| Crystal | Symmetry | System | Functional | Result | measured |
|---|---|---|---|---|---|
| MgCu2-type ThRu₂ | - | biaxial ε_∥ = +1%, (001) plane | DFT-PBEsol | volume 18.1 A^3/atom | unstrained ThRu2 (Fd-3m): volume = 18.67 Å³/atom (diffraction) |
| InGaN₂ | No. 156 | - | rev-vdW-DF2 | theoretical direct gap E_g,dir 0.234 eV | In0.5Ga0.5N (alloy, wurtzite, P63mc): band gap = 1.75 eV (film, 295 K, optical absorption) |
| Al3Ga3N4As2 | Amm2 | at 10 GPa | DFT-PBEsol | maximum first-shell As–neighbour separation r_max 2.466 Å; volume strain ε_V -8.752 % | - |
| platinum disulphide (PtS₂) | - | 2D form | GFN1-xTB (tight binding) | lowest zone-centre optic mode frequency (negative when imaginary) 252.7 cm⁻¹ | - |
| Ba₂SnZrO₆ | No. 123 | - | DFT-PBEsol | ΔH_f -2.86 eV atom⁻¹ | - |
| Zn2SnTe3 | P3m1 | on the lattice of Zn2GeTe3 | HSE06@PBE | theoretical band gap 0.62 eV | - |
| Lu2CH2 | I-4m2 | - | DFT-HSE06 | theoretical direct gap E_g,dir 2.137 eV | - |
| Mn₂SiB | No. 31 | - | DFT-PBEsol | density ρ 6.167 g/cm^3; ⟨d_NN⟩ 2.125 Å; cell parameter a 3.036 Å; cell parameter along the b axis 5.996 Å; c-axis lattice parameter 4.402 Å; ⟨d_NN⟩ (Si site, 9-fold coordination) 2.301 Å | - |
| Ga₆PAs₅ | No. 156 | - | PBEsol+D3(BJ) | theoretical direct gap E_g,dir 0.582 eV | - |
| CuIn₅S₄Se₄ | No. 35 | uniaxially strained by -1.5% along [010] | DFT-PBE | strain energy 0.953 meV per atom; uniaxial stress (+ tensile, − compressive) -0.695 GPa | - |
| AlB5N6 | P-6m2 | - | DFT-HSE06 | theoretical direct gap E_g,dir 5.129 eV | - |
| HfZrTaO₆ | No. 164 | P3̄m1 configuration, 0% heteroatomic pairs | MACE-MPA-0 (machine-learned potential) | total energy with respect to the P3m1-ordered phase 0.636 meV per atom | - |